First-principles data

formula  space group  system  expt.  functional  calculated band gap [eV]
orthorhombic GaAlAs2  Pmn21, No. 31  using the GaAlP2 cell parameters  -  HSE03  1.75
cubic Cd2Mn2O7  Fd-3m, No. 227  -  -  PBEsol  0.00
rhombohedral TlSbO3  R-3, No. 148  -  -  PBE0@PBE  4.12
Li2ZnTiH8  P-1  -  -  PBEsol  1.17
orthorhombic TiNbSi2  Pmmm, No. 47  +3% uniaxial strain parallel to [010]  -  LDA  0.00
BiSbSeTe2  -  nanosheet, in-plane strain: +2%, biaxial  -  r2SCAN+D3(BJ)  0.79
orthorhombic InB2N3  Fmm2, No. 42  using the GaB2N3 cell parameters  -  r2SCAN+rVV10  2.86
antifluorite dilithium selenide  -  -  -  r2SCAN  3.45
tetragonal BaSrTiO4  I4mm, No. 107  -  -  GW (G₀W₀@PBE)  3.66
trigonal CdZnSe2  P3m1, No. 156  -  CdZnSe2 (alloy, F-43m): band gap = 2.1 eV (experimental value quoted from Adachi's 2009 compilation)  PBE  0.64
trigonal PdWS3Se  P3m1, No. 156  at 4.5 GPa  -  LDA  0.00
monoclinic CdZnS2  Cm, No. 8  +1.8% [100]/[010] shear strain  -  PBE0@PBE  3.28
tetragonal Ba2HfZrO6  P4/mmm, No. 123  at 1.5 GPa  -  revPBE  3.28
tetragonal Nb2Se5  I4/mmm, No. 139  at 4 GPa  -  r2SCAN  0.00
trigonal WMoSeTe2S  P3m1, No. 156  under biaxial strain of +1.5% in the (0001) plane  -  rev-vdW-DF2  0.32
hexagonal Mo3InTe3  P63/m, No. 176  +1% uniaxial strain parallel to [11-20]  unstrained Mo3InTe3 (P63/m): band gap = 0 eV (a metal, no gap)  AM05  0.00
CuAu-ordered Ga2SbAs  P-4m2  -  GaAs0.5Sb0.5 (alloy, F-43m): band gap = 0.81 eV  optB88-vdW  0.00
cubic Cs2RbAsBr6  Fm-3m, No. 225  under biaxial strain of +1.5% in the (001) plane  -  HSE06@PBE  3.70
SrPbZr2O6  Pmm2  +0.8% biaxial strain in the (010) plane  -  GW (G₀W₀@PBEsol)  4.42
La2CdSnO6  P4/mmm  on the lattice of La2ZnSnO6  -  PBEsol  0.00
WReSe2Te2  P3m1  -  -  PBE+rVV10L  0.00
monoclinic Ga6Al2N7P  Cm, No. 8  -  -  PBE  0.00
tetragonal niobium monoarsenide  I41md, No. 109  under biaxial strain of +1.5% in the (100) plane  unstrained NbAs (I41md): band gap = 0 eV (metallic, no gap)  HSE03  0.00
MoSTe  R3m  -  -  HSE06+D3(BJ)-ATM  1.11